Formula; Space group; Case; measured; Method; Remark; Highest optical phonon frequency at Γ [1/cm]
ordered Mg0.5Cd0.5S0.5Se0.5; P3m1; -; -; PBEsol; without LO-TO splitting; 331
AlAs; -; -; highest zone-centre phonon = 363 cm⁻¹ (zinc blende, Raman); MACE-MPA-0 (machine-learned potential); without LO-TO splitting; 330
BiNb6Sb; Pm-3; -; -; PBEsol; without LO-TO splitting; 239
GeS2O6; P21/c; -; -; PBE; without LO-TO splitting; 934
Pb2TiSnO6; P4/mmm; -; -; MACE-MPA-0 (machine-learned potential); without LO-TO splitting; 704
La2O2Se; P-3m1; ε_biax = -3% in the (0001) plane, all other strains zero; -; PBE; without LO-TO splitting; 384
GeSi2N4; Pm; at 5 GPa; -; PBE; without LO-TO splitting; 1026
ZnK4Sb2; C2221; -; -; WC; without LO-TO splitting; 294
ScSbSeTe2; -; isolated sheet, under an in-plane biaxial strain of +1%; -; LDA; without LO-TO splitting; 252
ordered Hf0.75Zr0.25O2; P-42m; -1.2% isotropic strain within the (001) plane; -; PBEsol; without LO-TO splitting; 739
PdK2Cl4; P4/mmm; +0.75% isotropic strain within the (001) plane; unstrained PdK2Cl4 (P4/mmm): highest zone-centre phonon = 332 cm⁻¹ (powder, far-infrared spectrum); PBEsol; without LO-TO splitting; 334
ScBN2; P3m1; -; -; PET-OMat-S (machine-learned potential); without LO-TO splitting; 1050
Ga2CuPt; P4/mmm; -; -; PBEsol; without LO-TO splitting; 238
cubic HfSnO3; -; -; -; TPSS; without LO-TO splitting; 595
Nb5TaN6; Cm; -; -; PET-MAD-S 1.6 (machine-learned potential); without LO-TO splitting; 676
AgAlSSe; R3m; +1.5% biaxial strain in the (0001) plane; -; PBE; without LO-TO splitting; 496
TaMoN2; Pmm2; -; -; PBE; without LO-TO splitting; 600
Ba2Hf2O5S; Pmmm; -; -; MACE-MPA-0 (machine-learned potential); without LO-TO splitting; 712
BiSbSe3; -; isolated sheet, under an in-plane biaxial strain of +1%; -; LDA; without LO-TO splitting; 201
zinc-blende ZnS; F-43m; -3.6% biaxial strain in the (001) plane, other dimensions held; unstrained ZnS (F-43m): highest zone-centre phonon = 276.9 cm⁻¹ (inelastic neutron scattering at room temperature); LDA; without LO-TO splitting; 340
trigonal Te; -; -; highest zone-centre phonon = 142 cm⁻¹ (crystalline tellurium, Raman scattering); LDA; without LO-TO splitting; 124
GaSbAs2; R3m; lattice parameters set to GaAlAs2 values; -; PBEsol; without LO-TO splitting; 195
GaTe; -; sheet, +2.4% biaxial strain in its plane; -; MACE-MPA-0 (machine-learned potential); without LO-TO splitting; 234
RhCoAl2; P4/mmm; -0.75% uniaxial strain along [100]; -; MACE-MPA-0 (machine-learned potential); without LO-TO splitting; 358